First-principles data

* W4SSe7 (P3m1): GFN1-xTB (tight binding) mean atomic volume 18.6 Å3/atom
* D022 titanium trialuminide, at 4.5 GPa: DFT-PBEsol bulk resistivity × MFP, basal plane 13.83 10⁻¹⁶ Ω m², (ρλ)_c 14.72 10⁻¹⁶ Ω m²
* Hf2TaNbN4 (P-6m2), P-6m2 order with 20% unlike pairs: DFT-r2SCAN near-Fermi-level density of states (DOS, window half-width ≈ 0.4 eV) 0.303 states/eV per atom, energy per atom referenced to the P3m1-ordered phase with 20% unlike pairs 8.354 meV atom⁻¹
* ScAlN2 (C2/m, no. 12): DFT-PBEsol mean atomic volume 9.8 Å3/atom
* ZrTi2 (P6/mmm), +1.5% biaxial strain in the (0001) plane: DFT-PBEsol calculated bandgap energy 0.00 eV
* wurtzite gallium antimonide, +0.5% biaxial strain in the (0001) plane: PBE0 calculated smallest direct gap 1.346 eV [measured: GaSb (P63mc): band gap = 0.84 eV (nanostructure, monochromated valence EELS onset)]
* Sn2GaInO6 (R3, no. 146): SevenNet-0 (machine-learned potential) lowest zone-centre optic mode frequency (negative when imaginary) 78.26 cm⁻¹
* Mo2W2ZrHf (Imm2, no. 44), +2.25% biaxial strain in the (001) plane: DFT-PBE near-Fermi-level density of states (DOS, window half-width ≈ 0.2 eV) 0.500 states/eV per atom
* InGa2N3 (I-4m2), +1% uniaxial strain along [001]: DFT-PBEsol ⟨ε⊥⟩ -0.368 %
* Ge3N4 (germanium nitride) (I-43d, no. 220): DFT-PBEsol (remark: without LO-TO splitting) maximum zone-center phonon frequency (no LO-TO splitting) 834 cm⁻¹ [measured: Ge3N4 (Fd-3m): highest zone-centre phonon = 856 cm⁻¹ (powder, Raman spectroscopy)]
* LiNO3 (R-3c), +1% uniaxial strain along [11-20]: DFT-PBEsol lowest zone-centre optic mode frequency (negative when imaginary) 128.3 cm⁻¹, ε∞ (isotropic average) 2.707, n_avg (long-wavelength limit, mean over directions) 1.645 [measured: unstrained LiNO3 (R-3c): refractive index = 1.429 (powder, at 589 nm, along c, grain immersion in white light)]
* Ni3CoB4 (Pm): DFT-PBEsol mean atomic volume 7.8 Å3/atom
* MoWO6 (P4/nmm, no. 129): DFT-PBE lowest zone-centre optic mode frequency (negative when imaginary) -395.6 cm⁻¹
* SnAl3Ni4 (Im-3m, no. 229): DFT-r2SCAN K0 171 GPa
* chalcopyrite silver aluminum selenide (I-42d, no. 122), -1.5% biaxial strain in the (100) plane: PET-OMAD-S+D3(BJ) (machine-learned potential) mean atomic volume 23.1 Å3/atom [measured: unstrained AgAlSe2 (I-42d): volume = 23.83 Å³/atom (diffraction)]
* Al4GaAs5 (R3m, no. 160), on the lattice of GaAl4P5: DFT-HSE06 calculated bandgap energy 1.81 eV
* SnSi3 (R3m, no. 160): DFT-r2SCAN mean atomic volume 23.5 Å3/atom
* Nb3Ti4ZrN8 (R3m, no. 160), at 20 GPa: DFT-r2SCAN near-Fermi-level density of states (DOS, window half-width ≈ 0.4 eV) 0.368 states/eV per atom
* BiSrO2I (Cmcm, no. 63): DFT-PBEsol lowest zone-centre optic mode frequency (negative when imaginary) 54.80 cm⁻¹
* AlSbO4 (P3221): DFT-PBEsol (remark: doubtful) direction-averaged hole mass mh (harmonic mean) 9.231 m₀
* AlInSb2 (R3m, no. 160), +6.75% shear strain between [11-20] and [0001]: DFT-PBE (remark: without LO-TO splitting) maximum zone-center phonon frequency (no LO-TO splitting) 297 cm⁻¹
* SnSi2O6 (C222), on the lattice of GeSi2O6: DFT-r2SCAN calculated bandgap energy 4.05 eV
* rhombohedral germanium telluride: HSE03 calculated smallest direct gap 1.100 eV
* zinc-blende gallium arsenide (F-43m, no. 216), +3% biaxial strain in the (001) plane: revPBE strain energy Es 12.65 meV atom⁻¹, mean biaxial stress (tension positive) 2.699 GPa